Q: What does HSE06 give for Zn₂In₂S₅ (zinc indium sulfide) (R3m) (lattice parameters and atomic positions from r2SCAN+rVV10)?
A: The calculated Eg^dir is 0.86 eV.
When it is measured, the band gap is 2.65 eV (IIIa, 77 K, direct, E perpendicular to c, reflection).

Task: estimate the HSEsol result for MgAl₂O₄ spinel.
Answer: calculated Eg^dir 7.27 eV

Q: What does BLYP give for CrOCl (Pmmn) (remark: it relaxed far from the starting structure)?
A: The calculated Eg^dir is 1.04 eV.
In experiments on it, the band gap is 3.2 eV.

Q: What does r²SCAN0 give for Ba₂BiFeS₅ (barium bismuth iron sulfide) (Pnma)?
A: The calculated Eg^dir is 3.41 eV.
In the lab, it shows a band gap of 1.28 eV (orthorhombic Pnma, powder, UV-vis-NIR absorption).